CuGePTe in R3m by GGA-PBEsol → lowest q = 0 optical phonon frequency ν_opt (minus sign if imaginary) 50.39 cm-1
S3SeTiW in No. 156 by r²SCAN+D3(BJ) → ΔH_f -1.1 eV per atom
ZnAl2Se4 in P-42m, +1.5% uniaxial strain along [110] by PBEsol+U → computed electronic band gap 2.0 eV [observed: unstrained ZnAl2Se4 (I-4): band gap 3.5 eV (single crystal, 298 K)]
Cr3N2 in No. 166, -2.4% uniaxial strain along [1-100] by r²SCAN → mean density of states in a window of roughly ±0.2 eV centred on E_F 0.680 states/eV per atom, strain energy 8.052 meV/atom, uniaxial tensile stress (negative in compression) -12.72 GPa
ordered K2Se0.5Te0.5 in No. 166 by r²SCAN → average ε_∞ 3.168, direction-averaged n(0) 1.780, optical anisotropy Δn (n_e − n_o) 0.000
AlAuS2 in No. 122 by LDA (remark: without LO-TO splitting) → maximum zone-center phonon frequency (no LO-TO splitting) 458 cm-1
C4NbSiTi2 in No. 156 by TM (remark: doubtful: it includes the strain energy of another functional's geometry) → ΔH_f -0.1 eV per atom
KScTe2 in No. 194 by LDA → Debye temperature from elastic constants 228.0 K
MgWS4 in C2/c by LDA → volume per atom 20 Å³ per atom
CsLiS2Zn in No. 119 by r²SCAN → volume per atom 23 Å³ per atom
FO3SeY in No. 11, +1.5% uniaxial strain along [100], other dimensions held by GW (G₀W₀@r²SCAN) → computed electronic band gap 6.7 eV
BrCa4ClH6 in No. 12, -0.75% biaxial strain in the (010) plane by GGA-PBEsol → strain energy 0.473 meV/atom, avg. in-plane stress (+ = tension) -0.735 GPa
LuCo4Ga in F-43m by mBEEF → net magnetization 0.8 Bohr magnetons per atom
δ-NW in No. 187, +2% biaxial strain in the (10-10) plane by GGA-PBEsol → volume per atom 10 Å³ per atom [observed: unstrained NW (P-6m2): volume 10.23 Å³/atom (diffraction)]
CsMg4PAs2 in P4/mmm, at 3 GPa by r²SCAN+D3(BJ) (remark: without LO-TO splitting) → maximum zone-center phonon frequency (no LO-TO splitting) 345 cm-1
CaCu2In in No. 51 by GGA-PBEsol → bulk modulus 67 GPa